yttrium aluminum fluoride YAlF6 (Fm-3m) by PET-MAD-S 1.6 (machine-learned potential) → volume 15.8 Å³/atom
lead cadmium tin selenide PbCdSn2Se4 (Pmmm), +2.25% shear strain between [100] and [010] by SevenNet-0 (machine-learned potential) → energy relative to the unstrained cell 0.571 meV/atom, shear stress 0.300 GPa
yttrium gallium hydride YGaH6 (R-3m), +2% biaxial strain in the (0001) plane by HISS → density of states within about 0.2 eV of the Fermi level 0.020 states/eV per atom, energy relative to the unstrained cell 3.842 meV/atom, mean in-plane stress, positive in tension 3.489 GPa
CdMg4S4Se (I-4m2), -3% biaxial strain in the (110) plane by DD-r²SCANH → theoretical smallest direct gap 4.564 eV
Ta2V3Mn intermetallic (R-3m) by RPA@r²SCAN → energy of formation -0.25 eV/atom
CdZn3S2Se2 (R3m) by AM05+U → volume 21.9 Å³/atom
rhombohedral BaTiO3, +1.5% uniaxial strain along [11-20] by PBEsol → volume 12.8 Å³/atom; vs lab value: unstrained BaTiO3 (R3m): volume 12.84 Å³/atom (diffraction)
HfScCo (Ima2) by optB88-vdW → density of states within about 0.4 eV of the Fermi level 1.109 states/eV per atom